| compound | symmetry | system | method | remark | computed band gap [eV] | expt. |
|---|---|---|---|---|---|---|
| DyNd | R3m, no. 160 | - | r²SCAN+rVV10 | 4f levels left out | 0.00 | - |
| Sn₁₆ZnMg₁₅P₃₂ | I4̄, no. 82 | - | r²SCANh | - | 2.21 | - |
| AlTcGe | I4mm, no. 107 | - | HSE06 | - | 0.99 | - |
| ScSiTe₃ | P3̄1m, no. 162 | - | HSE06 | - | 1.24 | - |
| ZnGaAlS4 | I-4 | - | HSE06 | - | 4.08 | - |
| SnHg₂Se₄ | I4̄, no. 82 | - | HSE06 | - | 1.01 | - |
| MgWO₄ (magnesium wolframate) | Cmmm, no. 65 | - | an optimally tuned hybrid with spin-orbit coupling | - | 3.23 | MgWO4 (P2/c): optical gap 4.17 eV (at an unstated temperature, by ultraviolet–visible spectroscopy, on a sample made by solid-state reaction) |
| ZnBa₃Sb₂O₉ | P6₃/mmc, no. 194 | - | G0W0 with spin-orbit coupling | - | 4.63 | - |
| BiP5 | P21/m | - | r²SCAN+rVV10 | - | 0.00 | - |
| BaAg2GeS4 | I222 | no spin | r²SCAN+rVV10 | - | 1.00 | BaAg2GeS4 (tetragonal, I-42m): band gap 2.02 eV |
| Bi₂SrTe₄ | R3̄m, no. 166 | - | HSE06+D3 | - | 0.96 | - |
| Li₂KPTe₄ | I4̄2m, no. 121 | - | DD-r²SCANH with spin-orbit coupling | - | 1.11 | - |
| Hf₃SiO₈ | P4̄3m, no. 215 | - | HSE06 | - | 6.03 | - |
| AlCuP₂S₆ | C2, no. 5 | - | r²SCAN+rVV10 | - | 1.75 | - |
| Al₁₆Ga₁₆As₃₁N | Fmm2, no. 42 | - | r²SCANh | - | 1.48 | - |
| BiAl₇Si₁₆O₄₈ | P1, no. 1 | - | HSE06 | - | 3.57 | - |
| LiGe2N3 | Cmc21 | - | HSE06 | - | 4.41 | band gap 4.16 eV |
| PrTlTe₂ | R3̄m, no. 166 | - | HSE06 | 4f levels left out | 0.95 | - |
| AgCu2SbSe4 | I-42m | - | HSE06 | - | 0.45 | - |
| calcio-olivine (calcium orthosilicate) | - | - | HSE06 | - | 5.93 | - |
| ilmenite-type zinc tin trioxide | R3̄, no. 148 | - | HSE06 | - | 3.36 | band gap 3.7 eV (powder, optical absorption) |
| AlCdSbTe | R3m, no. 160 | - | HSE06 with spin-orbit coupling | - | 1.52 | - |
| BiNiTb | F4̄3m, no. 216 | - | HSE06 | 4f levels left out | 0.33 | - |
| MgSr₁₅Ge₁₆O₄₈ | Cm, no. 8 | - | r²SCANh | - | 2.19 | - |